* NbNi12Sb3 (space group P4/mmm): r²SCAN formation energy from the elements -0.1 eV per atom
* Sc3 Se2 (space group Pnma): r²SCAN formation energy from the elements -1.4 eV per atom
* Ga2 O7 Si2 (space group C2/c): r²SCAN formation energy from the elements -2.6 eV per atom
* Cu3 Mg1 O14 V4 (space group P1): r2SCAN+U formation energy from the elements -2.0 eV per atom
* KAlTe2 (space group I4/mcm): r2SCAN+rVV10 formation energy from the elements -1.0 eV per atom
* mu-phase Ta7Fe6: r²SCAN formation energy from the elements -0.1 eV per atom
* O7 Sn1 Ti1 Y2 (space group Imma): r2SCAN+rVV10 formation energy from the elements -3.3 eV per atom
* Mg1 Ni4 O8 (space group R-3m): r2SCAN+U formation energy from the elements -1.2 eV per atom
* MgMnO3 (space group R-3): r²SCAN formation energy from the elements -2.5 eV per atom
* Ni2 Pd1 Th2 (space group P4/mbm): r²SCAN formation energy from the elements -0.6 eV per atom
* Y2PtSn (space group P21/m): r2SCAN+rVV10 formation energy from the elements -1.1 eV per atom
* TiNb5C4 (space group R-3m): r²SCAN formation energy from the elements -0.7 eV per atom
* AlB2 (aluminium diboride) (space group P6/mmm): r²SCAN formation energy from the elements 0.0 eV per atom; vs experiment: formation enthalpy -67 kJ/mol (hexagonal)
* Mo4 O15 Pr2 (space group P-1): r²SCAN formation energy from the elements -2.6 eV per atom
* stannite Ag2CdGeSe4 (space group I-42m): r²SCAN formation energy from the elements -0.4 eV per atom
* Bi1 Pt1 Sc1 (space group F-43m): r²SCAN formation energy from the elements -1.1 eV per atom
* Al1 Sc2 Y1 (space group P4/mmm): r²SCAN formation energy from the elements -0.2 eV per atom
* F6 Ni1 Ti1 (space group R-3): r2SCAN+U+rVV10 formation energy from the elements -3.1 eV per atom
* AgAlO2 (silver aluminium oxide) (space group P63/mmc): r2SCAN+rVV10 formation energy from the elements -2.2 eV per atom
* NaSCN (space group Pnma): r2SCAN+rVV10 formation energy from the elements -0.5 eV per atom; vs experiment: formation enthalpy -171 kJ/mol
* Cu1 S1 Sc2 (space group Cmcm): r²SCAN formation energy from the elements -1.2 eV per atom
* Mn1 O4 Pd1 (space group P21/c): r2SCAN+U formation energy from the elements -1.2 eV per atom
* wurtzite BP (space group P63mc): r2SCAN+rVV10 formation energy from the elements -0.5 eV per atom; vs experiment: BP (F-43m): formation enthalpy -0.5984 eV/atom (298 K, fluorine combustion calorimetry)
* Gd3AlO6 (space group Cmc21): r²SCAN formation energy from the elements -3.7 eV per atom
* Mn3Pd7 (space group C2/m): r²SCAN formation energy from the elements -0.4 eV per atom
* As12 Co4 Pr1 (space group Im-3): r²SCAN formation energy from the elements -0.4 eV per atom
* Cd5 Se4 Te1 (space group I-4): r2SCAN+rVV10 formation energy from the elements -0.7 eV per atom
* Cu1 F7 Na1 Ni2 (space group C2/c): r2SCAN+U+rVV10 formation energy from the elements -2.3 eV per atom
* calcite-type scandium orthoborate (space group R-3c): r²SCAN formation energy from the elements -3.3 eV per atom
* Ag2 O8 Sr5 (space group I4/mmm): r²SCAN formation energy from the elements -2.1 eV per atom
* MnO (manganous oxide) (space group I-4m2): r2SCAN+rVV10 formation energy from the elements -1.9 eV per atom; vs experiment: MnO (manganosite, Fm-3m): formation enthalpy -92 kcal/mol (298 K)
* Fe13 Rh3 (space group P4/mmm): r²SCAN formation energy from the elements -0.1 eV per atom